Cr2 Mo1 Si6 (C222) by GGA-PBE → cell length a 4.505 Å, lattice parameter b 7.755 Å, c 6.440 Å
ordered K0.5Rb1.5Pd3Te4 (C2) by MACE-MPA-0 (machine-learned potential) → E_form -0.64 eV per atom
4H-lead iodide (P63mc), free-standing 2D crystal, layer count 1 by r²SCAN+D3(BJ) → ⟨dNN⟩ 3.246 Å, out-of-plane distance between the outermost atoms 3.765 Å, cell length a 4.581 Å
alpha-Ga2O3 (R-3c), Si substituting for Ga, 1 in 16 by GGA-PBEsol → cell length a 5.009 Å, c 13.48 Å, mean dopant–neighbour distance over the 6 closest atoms 1.838 Å, relative change in mean atomic volume 0.288 %
Hf2 S2 Se4 Zr1 (Cm) by rVV10 → hole conductivity effective mass (directional harmonic mean) 0.574 m_0, Hill-averaged shear modulus GH 23.22 GPa, VRH Young's modulus 57.42 GPa, ν_VRH 0.236
zirconium nitride, slab cut parallel to the (10-10) plane, thickness ≈ 8 Å by GGA-PBEsol → vacuum work function 3.97 eV
Mg6SiGe2 (Immm), neutral H interstitial, 36-atom cell, from the pure elements by GGA-PBEsol → defect formation energy 0.83 eV
ordered Sn0.5Ge0.5Se2 (P2/m), free-standing 2D crystal, 2 ML by rev-vdW-DF2 → vacuum work function 5.88 eV
ordered La2Hf0.5Zr1.5O7 (R-3m) by GGA-PBE → bulk modulus K 158 GPa
ScInN2 (C2/m), (010) surface, 4.8 Å film by WC (remark: doubtful: it includes the strain energy of another functional's geometry) → surface energy σ 2.46 J/m²
As3 Cd1 Hg3 Rb1 (Pmm2) by LAK → density of states within about 0.4 eV of the Fermi energy 0.317 states/eV per atom
Ba2Mg3Zr2Co2 (P2/m) by r2SCAN meta-GGA → density of states within about 0.4 eV of the Fermi energy 0.801 states/eV per atom
ordered InSe0.75S0.25 (Cm) by HSE06@PBE → computed minimum direct band gap 0.999 eV
ordered Zn0.4Cd0.6S0.8Te0.2 (I-4m2), neutral Zn monovacancy, supercell of 30 atoms by GGA-PBE → maximum site-projected spin moment 0.000 μ_B
ε-Ti2N (P42/mnm), (001) surface, 6.1 Å film by RPBE → vacuum work function 2.47 eV
WTeO6 (R-3), (10-10) surface, 4.4 Å film by r2SCAN meta-GGA → E_vac − E_CBM 7.60 eV
ordered TlAlPSb0.5As0.5 (Pm) by PET-MAD-S 1.6 (machine-learned potential) → average volume per atom 26.6 Å³ per atom
ordered Al0.75In0.25P0.25As0.75 (Pm) by GGA-PBEsol → In–neighbour distance averaged over the 4 closest atoms 2.574 Å, Al–neighbour distance averaged over the 4 closest atoms 2.447 Å
low cristobalite (silica) by PBE+D3(BJ) → Hill-averaged shear modulus GH 40.87 GPa, VRH Young's modulus 73.97 GPa, stiffness matrix element C11 72.98 GPa, stiffness matrix element C12 1.39 GPa, stiffness matrix element C13 -1.21 GPa, stiffness matrix element C33 47.22 GPa [expt.: shear modulus 39.1 GPa (Hill average of Brillouin-scattering elastic constants), Young's modulus 65.17 GPa (α-cristobalite, 298 K, isotropic aggregate average from single-crystal elastic constants), C11 59.4 GPa (single crystal, Brillouin scattering), C12 3.8 GPa (single crystal, Brillouin scattering), C13 -4.4 GPa (single crystal, Brillouin scattering), C33 42.4 GPa (Brillouin scattering)]
galena (PbS) (Fm-3m), (110) surface, 10.6 Å film by HSE06 hybrid DFT → E_vac − E_CBM 4.14 eV [expt.: PbS (Fm-3m): electron affinity 4.6 eV (300 K)]
Cd4S3Se (Cm) by PET-OMAD-S (machine-learned potential) → E_form -0.61 eV per atom
Ni2 Sb1 Te2 (P63/mmc), Mn-on-Ni substitution, x_Mn = 8.33% by rev-vdW-DF2 → cell length a 3.927 Å, c 15.78 Å, mean dopant–neighbour distance over the 7 closest atoms 2.656 Å, relative change in mean atomic volume 1.036 %
In1 Sb1 Se3 (R3m) by PBE+D3(BJ) → cell length a 4.013 Å, c 27.62 Å, theoretical density 6.122 g/cm^3, ⟨dNN⟩ 2.769 Å, mean spacing of neighbouring layers 9.207 Å [expt.: In1 Sb1 Se3 (α, orthorhombic): density 6.07 g/cm³]
AgCrSeTe (R3m), (11-20) surface, 4.3 Å film by GGA-PBEsol → ⟨dNN⟩ 2.432 Å, extent of the slab's atomic coordinates along the surface normal 3.248 Å, minimum distance between any two atoms 2.344 Å
Bi1 Sb1 Se2 Te1, free-standing 2D crystal by SCAN (remark: doubtful) → E_vac − E_CBM 5.17 eV
α-lithium aluminate(11-20) (R-3m), 14.0-Å-thick slab by GGA-PBEsol → ⟨dNN⟩ 1.907 Å, extent of the slab's atomic coordinates along the surface normal 12.63 Å, minimum distance between any two atoms 1.764 Å
L12 NbRu3 (Pm-3m), (111) surface, 4.5 Å film by GGA-PBE → surface energy σ 2.19 J/m²
Al1 Hf2 O5 Rb1 S1 (Pmmm) by GGA-PBE → mean nearest-neighbour (NN) separation for sulfur 2.333 Å
Li3Al2 (R-3m), (0001) surface, 14.0 Å film by rev-vdW-DF2 (remark: doubtful: it includes the strain energy of another functional's geometry) → surface energy σ 1.96 J/m²
ordered AlP0.25As0.5Sb0.25 (R3m), Ge-on-Sb substitution, 1-in-4 replacement by GGA-PBEsol (remark: doubtful: the moment doesn't fit the electron count, so bands are partly filled on this k-mesh) → net spin magnetisation per cell 0.558 μ_B, maximum site-projected spin moment 0.080 μ_B
Al4AsP3 (P-43m) by GGA-PBEsol (remark: doubtful: it includes the strain energy of another functional's geometry) → energy of mixing ΔE_mix (reference states: AlAs and AlP, both in space group F-43m) 4.929 meV per atom
ordered MgCl1.5Br0.5 (P3m1), neutral Cl monovacancy (site 3 of 3), supercell of 24 atoms by PBE+D3(BJ) → mean radial shift ⟨Δr⟩ of the defect's first neighbours (negative if inward) -0.039 Å, largest displacement of a host atom 0.040 Å